First-principles data

Compound	Symmetry	Case	lab value	Method	Remark	Result
Mo1 Nb1 W4	P3m1	-	-	SOGGA	-	density of states within about 0.4 eV of the Fermi energy 0.457 states/eV per atom
SrRuGe3	P63/mmc	neutral Ge interstitial, 30-atom cell	-	DFT (PBEsol)	doubtful: the average over energy may be far from the value at the Fermi level itself, and can even change the other way	density of states within about 0.4 eV of the Fermi energy 0.268 states/eV per atom
Hf1 Pt2 Se8 Ti1	P2/m	-	-	r2SCAN+D3(BJ)	-	density of states within about 0.4 eV of the Fermi energy 0.195 states/eV per atom
Bi3 S1 Sc5	P63/mcm	W dopant on a Bi site (W_Bi), doped with 5.56% tungsten	-	hybrid DFT (HSE06)	-	density of states within about 0.4 eV of the Fermi energy 0.548 states/eV per atom
VC	P-6m2	-	-	DFT (r2SCAN)	-	density of states within about 0.4 eV of the Fermi energy 0.415 states/eV per atom; degree of spin polarisation around EF 8.58 %; max. atomic spin moment ms 0.784 Bohr magnetons
B19 TiAu	-	Hf dopant on a Ti site (Hf_Ti), 1/16 substitution	-	DFT (PBEsol)	-	density of states within about 0.4 eV of the Fermi energy 1.055 states/eV per atom; degree of spin polarisation around EF 8.78 %; net spin magnetisation per cell 8.477 Bohr magnetons; max. atomic spin moment ms 0.566 Bohr magnetons
SnPt2S2Se4	C2/m	Cl substituting for Se (next to 3 Pt), 1 in 12	-	rVV10	-	density of states within about 0.4 eV of the Fermi energy 0.275 states/eV per atom
Al8 Ca1 Ni4	C2/m	-	-	r2SCAN+rVV10	-	density of states within about 0.4 eV of the Fermi energy 0.315 states/eV per atom
V10Mn	C2/m	-	-	DFT (PBEsol)	-	density of states within about 0.4 eV of the Fermi energy 1.391 states/eV per atom; isotropic shear modulus μ (Hill approximation) 39.87 GPa; aggregate Young's modulus Y (VRH) 112.4 GPa; ν (Hill average) 0.409; longitudinal sound speed in the polycrystalline material 6.211 km s⁻¹; transverse wave speed cT in a polycrystalline solid 2.431 km s⁻¹
Rh1 Ta1	P4/nmm	Sn dopant on a Ta site (Sn_Ta), 1/16 substitution	-	hybrid DFT (HSE06)	-	density of states within about 0.4 eV of the Fermi energy 0.633 states/eV per atom
C1 Hf6 N6 Zr1	R3m	neutral antisite C on the N sublattice (C_N) (site 2 of 6), 56 atoms/cell	-	DFT (r2SCAN)	-	density of states within about 0.4 eV of the Fermi energy 0.267 states/eV per atom
C2 Ta1 Ti1	I41/amd	-	-	DFT (PBEsol)	-	density of states within about 0.4 eV of the Fermi energy 0.279 states/eV per atom
Ca1 Pd1 Pt8 Sr2	C2/m	neutral native Sr interstitial (Sr_i), 36 atoms/cell	-	hybrid DFT (HSE06)	-	density of states within about 0.4 eV of the Fermi energy 0.457 states/eV per atom
FeAl	Pm-3m	-	ordered moment = 0 μB (for Fe)	DFT-LDA	-	density of states within about 0.4 eV of the Fermi energy 1.218 states/eV per atom; degree of spin polarisation around EF -49.99 %; max. atomic spin moment ms 0.651 Bohr magnetons
Bi1 In1	P4/nmm	Si dopant on a Bi site (Si_Bi), doped with 25% silicon	-	TM	-	density of states within about 0.4 eV of the Fermi energy 0.480 states/eV per atom
Au2 Cu3 Pt2	P-1	-	-	DFT (PBEsol)	-	density of states within about 0.4 eV of the Fermi energy 0.445 states/eV per atom
Al1 La1 Pd4	Cmmm	Hf dopant on a La site (Hf_La), 1/6 substitution	-	DFT (r2SCAN)	-	density of states within about 0.4 eV of the Fermi energy 0.383 states/eV per atom
La3Au2Ag3	P31m	Li substituting for Au, 1 in 6	-	hybrid DFT (HSE06)	-	density of states within about 0.4 eV of the Fermi energy 0.652 states/eV per atom
ordered W0.125Mo0.875	P4/mmm	neutral antisite Mo on the W sublattice (Mo_W), 32 atoms/cell	-	DFT-LDA	-	density of states within about 0.4 eV of the Fermi energy 0.683 states/eV per atom
Al1 Mo1 V6	Pm-3	Ge dopant on an Al site (Ge_Al), 1/4 substitution	-	BEEF-vdW	-	density of states within about 0.4 eV of the Fermi energy 1.100 states/eV per atom
HgAuCu4Sb2S8	Amm2	-	-	DFT-LDA	-	density of states within about 0.4 eV of the Fermi energy 0.344 states/eV per atom
Al1 Cu1 Pt2	P4/mmm	neutral He at an interstitial site (He_i), 32 atoms/cell	-	DFT (r2SCAN)	-	density of states within about 0.4 eV of the Fermi energy 0.212 states/eV per atom
Al2 Co2 Cu1 Ir1 Mn2	P-4m2	-	-	TASK	-	density of states within about 0.4 eV of the Fermi energy 0.324 states/eV per atom; degree of spin polarisation around EF 9.08 %; max. atomic spin moment ms 3.795 Bohr magnetons
In3 Ti5	Cmmm	Ga dopant on an In site (Ga_In) (next to 4 In and 8 Ti), 1/12 substitution	-	WC	-	density of states within about 0.4 eV of the Fermi energy 1.231 states/eV per atom
S3 Te1 V1 W1	P3m1	-	-	DFT (PBEsol)	-	density of states within about 0.4 eV of the Fermi energy 0.410 states/eV per atom; degree of spin polarisation around EF -10.73 %; max. atomic spin moment ms 0.982 Bohr magnetons
V2WSi6	C222	neutral W vacancy, 36-atom cell	-	hybrid DFT (HSE06)	-	density of states within about 0.4 eV of the Fermi energy 0.292 states/eV per atom
Bi2 Pd4 Sr1	I4/mcm	-	-	mTASK	-	density of states within about 0.4 eV of the Fermi energy 0.452 states/eV per atom
Ca1 Ga2 Pt3	P6/mmm	-	-	DFT (r2SCAN)	doubtful	density of states within about 0.4 eV of the Fermi energy 0.231 states/eV per atom
Cr2 Hf1 N4 Zr1	R3m	-	-	DFT (PBEsol)	-	density of states within about 0.4 eV of the Fermi energy 0.424 states/eV per atom; degree of spin polarisation around EF 19.89 %; max. atomic spin moment ms 2.144 Bohr magnetons
Sr2Pt3PdSi4	P-4m2	neutral Sr-on-Pt antisite (4-fold site), 30-atom cell	-	hybrid DFT (HSE06)	-	density of states within about 0.4 eV of the Fermi energy 0.355 states/eV per atom
N4 Ti1 V2 Zr1	R3m	O dopant on a N site (O_N) (site 4 of 8), doped with 12.5% oxygen	-	hybrid DFT (HSE06)	-	density of states within about 0.4 eV of the Fermi energy 0.405 states/eV per atom
C1 Ga1 Mo2	R3m	Mn dopant on a Mo site (Mn_Mo) (site 1 of 2), doped with 25% manganese	-	HLE17	-	density of states within about 0.4 eV of the Fermi energy 0.556 states/eV per atom; degree of spin polarisation around EF -2.57 %; net spin magnetisation per cell 2.35 Bohr magnetons; max. atomic spin moment ms 2.951 Bohr magnetons